DFT results

monoclinic Al4Ga2P3As3 (Pm), biaxially strained by -1.5% in the (001) plane; HSE06@PBE; calculated minimum direct energy gap: 1.925 eV
orthorhombic scandium(III) sulfide (Fddd); LDA; calculated minimum direct energy gap: 0.910 eV; vs expt.: band gap 2.53 eV (powder, diffuse reflection spectroscopy)
monoclinic gold(III) chloride (P2_1/c); MGGAC; calculated minimum direct energy gap: 1.784 eV
trigonal Al3Ga3P4Sb2 (P3m1); HSE06; calculated minimum direct energy gap: 0.652 eV; G_Hill: 44.38 GPa; Young's modulus (Voigt–Reuss–Hill average): 110.6 GPa; elastic stiffness c11: 136.6 GPa; elastic stiffness c12: 41.01 GPa; elastic stiffness c13: 36.00 GPa
triclinic C24H56BiI9N4 (P-1), ε_[010] = -1.5%, uniaxial; r²SCAN+SOC; calculated minimum direct energy gap: 2.187 eV; vs expt.: unstrained C24H56BiI9N4 (P-1): optical gap 1.58 eV (absorption onset)
tetragonal Cd5SeTe4 (I-4m2); WC; calculated minimum direct energy gap: 0.439 eV; vs expt.: Cd5SeTe4 (alloy, F-43m): band gap 1.43 eV (photoluminescence)
triclinic C5H12Cl2N4OZn (P-1), 1.5 GPa; optB88-vdW+U; calculated minimum direct energy gap: 4.334 eV
Hg2PbTe3 (Cmc21); mBJ; calculated minimum direct energy gap: 1.530 eV
triclinic C16H4F6P2Se2 (P-1), 6 GPa; optB88-vdW; calculated minimum direct energy gap: 1.254 eV
orthorhombic potassium hydrosulfide (Pmc2_1); GW (G₀W₀@r²SCAN); calculated minimum direct energy gap: 5.853 eV
orthorhombic Ti2N2S (Cmc2_1); GW (G₀W₀@r²SCAN); calculated minimum direct energy gap: 2.762 eV
tetragonal InRh2Nb2Sb (I-42d); r2SCAN; calculated minimum direct energy gap: 0.476 eV